Calculated properties

Crystal, Space group, System, Method, Remark, Result, experiment
SnSi3O8, "C2/m, no. 12", -, rigid-ion Morse (force field), -, volume 9 Å³ per atom, -
ZrSSe, -, "freestanding sheet, on the lattice of SnSSe", MS2, -, mean electron effective mass 0.47 electron masses, -
CdGePCl, P3m1, on the lattice of CdSnPCl, r²SCAN, -, density of states within about 0.2 eV of the Fermi level 0.264 states/eV per atom, -
SnSiO4, "F-43m, no. 216", -, PBEsol+U, -, mean electron effective mass 0.49 electron masses, -
WCrN2, P-3m1, -, PBEsol, doubtful, density 12.18 g/cm³; mean distance to the nearest neighbour 2.064 Å; lattice constant a 2.775 Å; lattice constant c 5.393 Å; mean distance from the Cr site to its 6 nearest neighbours 2.034 Å, -
ReC2, P63/mmc, -, PBE, -, density of states within about 0.2 eV of the Fermi level 0.394 states/eV per atom, -
Sn3S5Se, "P3m1, no. 156", "-2.25% biaxial strain in the (0001) plane, other dimensions held", PBEsol, -, hole mass (harmonic mean over directions) 0.469 m_e, -
HfZrO4, P-4m2, at 4 GPa, PET-MAD-S 1.6 (machine-learned potential), -, volume 11 Å³ per atom, -
2H-gallium antimonide, -, "-3% biaxial strain in the (10-10) plane, other dimensions held", PET-OMAD-S (machine-learned potential), without LO-TO splitting, highest zone-center phonon frequency 232 cm⁻¹, "unstrained GaSb (zinc blende, F-43m): highest zone-centre phonon 225.6 cm⁻¹ (Raman scattering)"
In4AlN5, I4/mmm, -, PBEsol, -, hole mass (harmonic mean over directions) 0.591 m_e, -
Mg4VN4, "P-43m, no. 215", -, PBEsol, -, lattice constant a 4.777 Å; density 3.111 g/cm³; mean distance to the nearest neighbour 2.044 Å; shortest distance from N to its first shell of neighbours 1.993 Å; longest distance from N to its first shell of neighbours 2.144 Å, -
3R-WS2, R3m, -4.5% biaxial strain in the (0001) plane, GFN1-xTB (tight binding), -, volume 16 Å³ per atom, unstrained WS2 (R3m): volume 17.74 Å³/atom (diffraction)